First-principles data

PBE+U predicts that orthorhombic BaSrTi2O6 [Amm2, no. 38] has an electron effective mass of 0.72 electron masses. SCAN predicts that tetragonal Ti2CrC2N [I4mm, no. 107] has a density of states within about 0.2 eV of the Fermi level of 0.296 states/eV per atom, a spin polarisation near the Fermi level of 32.78 % and a largest spin moment on one atom of 2.169 μB. Experimentally, Sr3P2O8 (R-3m) has a formation enthalpy of -985.4 kcal/mol (298 K). r2SCAN predicts that alpha-Sr3P2O8 [R-3m] has a formation energy of -3.17 eV per atom. PBE+U gives monoclinic NaCr3O2F6 [P21/c, no. 14] a formation energy of -2.83 eV per atom. PBE predicts that monoclinic TiPdSi2 [P21/m, no. 11] (at 6 GPa) has a density of states within about 0.2 eV of the Fermi level of 0.321 states/eV per atom. SCAN gives Ga5P2As2Sb [Imm2] an electron effective mass of 0.06 electron masses. PBE+D3(BJ) predicts that cubic AgAl5S8 [F-43m, no. 216] (at 6 GPa) has a calculated smallest direct gap of 1.638 eV. Experiment gives Ge2N2O (Cmc21) at ambient pressure a volume of 13.68 Å³/atom (diffraction). PBEsol predicts that orthorhombic Ge2N2O [Cmc21, no. 36] (at 4 GPa) has a volume of 13.1 Å³ per atom.